Calculated properties

r2SCAN meta-GGA run on YPo (Fm-3m) finished: volume per atom = 32 Å3/atom; vs experimental value: volume = 30.53 Å³/atom (diffraction)
HSE06 hybrid DFT run on MoZrSe3Te (Pm, monoclinic) finished: electronic density of states near the Fermi level (within about 0.2 eV) = 0.366 states/eV per atom
HISS run on ScPtCo2 intermetallic (P4/mmm, tetragonal), spin-parallel state finished: electronic density of states near the Fermi level (within about 0.4 eV) = 0.280 states/eV per atom, spin polarisation near the Fermi level = -66.44 %, largest local spin magnetic moment μ_spin = 1.718 μB
DFT (PBEsol) run on hafnium titanium phosphide HfTiP (P-62m, hexagonal) finished: R at 589 nm = 58.91 %, refractive index at a wavelength of 589 nm = 2.769, refractive index at a wavelength of 193 nm = 2.131, extinction coefficient at 193 nm = 2.109
BEEF-vdW run on BiSb5Te9 (P3m1, trigonal) finished: elastic modulus C33 = 21.39 GPa, elastic modulus C44 = 13.50 GPa, Voigt-Reuss-Hill Poisson ratio ν_VRH = 0.226
SevenNet-l3i5 (machine-learned potential) run on Pt4NiCu5 intermetallic (C2/m, monoclinic) (remark: without LO-TO splitting) finished: top zone-centre optical mode = 219 cm⁻¹
PET-MAD-S 1.6 (machine-learned potential) run on tantalum iridium silicide TaIrSi (Pnma, orthorhombic) finished: formation energy = -0.9 eV per atom
PET-OMat-S (machine-learned potential) run on barium nickel silicide BaNiSi (P213, cubic) finished: lowest zone-center optical phonon frequency (negative if imaginary) = 62.24 cm⁻¹
HSE06 hybrid DFT run on Zr3Ti3CoSeS (P-6, hexagonal) finished: formation energy = -0.8 eV per atom
DFT (PBEsol) run on hafnium cobalt nickel silicide Hf2Co3NiSi4 (P-4m2, tetragonal) finished: formation energy = -0.8 eV per atom
r2SCAN meta-GGA run on MoAu3Ni intermetallic (C2/c, monoclinic) finished: electronic density of states near the Fermi level (within about 0.2 eV) = 0.815 states/eV per atom
DFT (PBEsol) run on La2Fe17 intermetallic (R-3m, rhombohedral), ε_biax = +2% in the (0001) plane finished: lattice parameter a = 8.523 angstrom, lattice constant c = 11.93 angstrom, mass per unit volume = 8.145 g/cc, mean nearest-neighbour (NN) spacing = 2.440 angstrom, shortest Fe nearest-neighbour distance = 2.306 angstrom, maximum distance from Fe to its first-shell neighbors = 2.664 angstrom
MGGAC run on n-butane (C4H10), ε_biax = -2.4% in the (001) plane finished: calculated smallest direct gap = 8.121 eV
DFT (PBEsol) run on CoAu2In2 (P3m1) finished: bulk modulus B = 115 GPa
DFT (PBEsol) run on Li2RhGa intermetallic (F-43m, cubic), ε_biax = -2.4% in the (001) plane (remark: without LO-TO splitting) finished: top zone-centre optical mode = 452 cm⁻¹
PET-OMAD-S (machine-learned potential) run on Ga5Al3As8 (R3m) finished: volume per atom = 23 Å3/atom
r2SCAN meta-GGA run on Y3CuO (P4/mbm) finished: formation energy = -1.3 eV per atom
HSEsol run on Al5PtNi2 intermetallic (I4/mmm, tetragonal) finished: volume per atom = 13 Å3/atom
r2SCAN meta-GGA run on Ti4AlN4 (I4/m) finished: calculated E_gap = 0.0 eV
DFT (PBEsol) run on NbMo3 intermetallic (Immm, orthorhombic) finished: bulk modulus B = 256 GPa
Stillinger-Weber (force field) run on cadmium mercury sulfide Cd2Hg3S5 (R3m, rhombohedral), uniaxial strain ∥ [1-100]: -1.2% finished: volume per atom = 25 Å3/atom
r2SCAN meta-GGA run on In5N2P2Sb (R3m, rhombohedral) finished: formation energy = 0.0 eV per atom
rigid-ion Morse (force field) run on LiCrO2 (C2/m), +1.5% biaxial strain in the (001) plane (remark: doubtful: it relaxed to a cell whose proportions differ from the given one's by over 8%) finished: volume per atom = 9 Å3/atom; vs experimental value: unstrained LiCrO2 (R-3m): volume = 8.76 Å³/atom (diffraction)
r2SCAN meta-GGA run on B5AlN4Sb2 (R3, rhombohedral) finished: R at 589 nm = 27.65 %, refractive index at a wavelength of 589 nm = 3.151, extinction coefficient at 589 nm = 0.434, refractive index at a wavelength of 193 nm = 2.282, extinction coefficient at 193 nm = 1.611